Computed values

Within r2SCAN, Hf1 Ir1 Zr1 [Pnma] is found to have a V/N of 20.2 Å3/atom.
Within r2SCAN, the (111) surface of USn3 [Pm-3m] (remark: on (111), O next to U, H to Sn and U) is found to have a r²SCAN barrier height ΔE‡ for dissociating adsorbed H₂O of 0.84 eV, an activation barrier Ea for dissociative adsorption of H₂O(g) calculated with the r2SCAN functional of 0.05 eV and an ETS for H₂O dissociation in r2SCAN of 0.048 eV.
In the lab, MgMoO4 (C2/m) shows a band gap of 4.97 eV (single crystal, optical absorption edge). Within DD-r2SCANH with spin-orbit coupling, beta-MgMoO4 [C2/m] is found to have a calculated band gap of 6.83 eV.
Al4 Am2 Co1 Ge2 [I4/mmm] was studied in r2SCAN, where its modulus of rigidity equals 52 GPa and its modulus of elasticity equals 128 GPa.
strontianite (strontium carbonate) was studied in DD-RSH-CAM, where its bandgap calculated with the DD-RSH-CAM functional equals 9.39 eV.
Co2 Fe7 [P-3m1] was studied in rev-vdW-DF2, where its calculated density equals 8.31 g/cm3, its ΔE vs. competing phases equals 3 meV per atom and its total density of states (TDOS) at EF equals 0.48 per eV per atom.
Within HSE06, B6 Ca6 Cr1 O18 Sc1 [R-3] (remark: the magnetic order is undecided) is found to have a net magnetic moment μ of 0.09 μB per atom.
Within r2SCAN, Ir1 Ta1 Ti4(103) surface [P4/mmm] is found to have a surface energy σ of 2.20 J/m².